Calculated properties

Formula & Symmetry & System & measured & Theory & Remark & Average volume per atom [A^3/atom] \\
\hline
cubic TaAl₁₂ & Im3̄, no. 204 & - & - & MACE-MPA-0 (machine-learned potential) & - & 17 \\
monoclinic InCu₇O₄ & C2/m, no. 12 & - & - & DFT (PBEsol) & - & 14 \\
rhombohedral TiRuCN & R3m, no. 160 & - & - & DFT (PBEsol) & - & 10 \\
monoclinic Nb₂Mo₄IrPt & Pm, no. 6 & under uniaxial strain of -0.8% in the [010] direction & - & PW91 & - & 16 \\
tetragonal ordered Hf₀.₂₅Zr₀.₇₅Se₂ & P4̄m2, no. 115 & - & - & DFT (PBEsol) & - & 23 \\
ScBi2GaO6 & R-3 & -3% biaxial strain in the (0001) plane & - & DFT (PBEsol) & - & 12 \\
ThCr2Si2-type BaPd₂As₂ & - & +2.4% (001) biaxial strain & - & DFT (PBEsol) & - & 21 \\
Ni & - & - & volume = 10.94 Å³/atom (diffraction) & BLYP & - & 11 \\
rhombohedral GaP & R3̄m, no. 166 & at 4 GPa & GaP (F-43m) at ambient pressure: volume = 20.24 Å³/atom (diffraction) & GFN1-xTB (tight binding) & - & 22 \\
rhombohedral MgGa₂O₄ & R3m, no. 160 & - & - & GFN1-xTB (tight binding) & - & 11 \\
tetragonal SrRuO₃ & I4/mcm, no. 140 & -2% (001) biaxial strain & unstrained SrRuO3 (Pnma): volume = 12.08 Å³/atom (diffraction) & MACE-MPA-0 (machine-learned potential) & - & 12 \\
cubic NaInO & F4̄3m, no. 216 & - & - & SevenNet-0 (machine-learned potential) & - & 19 \\
Cu3Au-type NbIr₃ & - & at 7.5 GPa & NbIr3 (Pm-3m) at ambient pressure: volume = 14.75 Å³/atom (diffraction) & r2SCAN meta-GGA & - & 15 \\
orthorhombic ordered Ga₀.₅Al₀.₅N & Pmn2₁, no. 31 & -1.5% (100) biaxial strain & - & MACE-MPA-0 (machine-learned potential) & - & 11 \\
PdPtSe2 & P-3m1 & - & - & DFT (PBEsol) & - & 18 \\
tetragonal ordered SrZr₀.₅Ti₀.₅O₃ & P4/mmm, no. 123 & - & - & r2SCAN meta-GGA & - & 13 \\
hexagonal Y₃Fe₃Ge₂Si & P6₃/mmc, no. 194 & - & - & DFT (PBE) & - & 19 \\
Sn & P4/nmm & - & Sn (I41/amd): volume = 27.05 Å³/atom (diffraction) & r2SCAN meta-GGA & doubtful & 28 \\
tetragonal Fe₈Co₇Ni & P4/mmm, no. 123 & +2% (001) biaxial strain & - & DFT (PBE) & - & 12 \\
monoclinic ordered Rb₀.₄K₀.₆Cl & C2/m, no. 12 & - & - & WC & - & 27 \\
gamma-Si₃N₄ & Fd3̄m, no. 227 & at 4.5 GPa & Si3N4 (P63/m) at ambient pressure: volume = 10.42 Å³/atom (diffraction) & DFT (PBEsol) & - & 8 \\
ZrNBr & Pmmn & - & volume = 21.37 Å³/atom (diffraction) & r2SCAN+D3(BJ) & - & 21 \\
cubic CoFe & Pm3̄m, no. 221 & under uniaxial strain of +1% in the [111] direction & unstrained CoFe (Pm-3m): volume = 11.66 Å³/atom (diffraction) & DFT-LDA & - & 11 \\
monoclinic ordered WSe₀.₂₅S₁.₇₅ & Cm, no. 8 & -3% (100) biaxial strain & - & GFN1-xTB (tight binding) & doubtful: it relaxed to a cell whose proportions differ from the given one's by over 8% & 16 \\
rhombohedral GaPbTe & R3̄m, no. 166 & -1% (0001) biaxial strain & - & rev-vdW-DF2 & - & 32 \\
monoclinic ordered SnGe₁.₅Si₀.₅N₄ & C2/m, no. 12 & under uniaxial strain of +1.6% in the [100] direction & - & DFT (PBE) & - & 11 \\
hexagonal BTaC₂ & P6₃mc, no. 186 & - & - & r2SCAN+rVV10 & - & 11 \\
monoclinic Cd₆ZnS₇ & Cm, no. 8 & - & - & DFT (PBEsol) & - & 24 \\
hexagonal Mo₃SnS₈ & P6̄m2, no. 187 & +1% (0001) biaxial strain & - & r2SCAN+D3(BJ) & - & 19 \\
hexagonal ordered Hf₀.₅Zr₀.₅Ni₃ & P6̄m2, no. 187 & - & - & DFT (PBEsol) & - & 12 \\
ceria (CeO₂) & - & under uniaxial strain of +1% in the [110] direction & unstrained CeO2 (Fm-3m): volume = 13.20 Å³/atom (diffraction) & PET-OMat-S (machine-learned potential) & - & 14 \\
orthorhombic tridymite (SiO₂) & C222₁, no. 20 & - & volume = 15.08 Å³/atom (diffraction) & BKS (force field) & - & 15 \\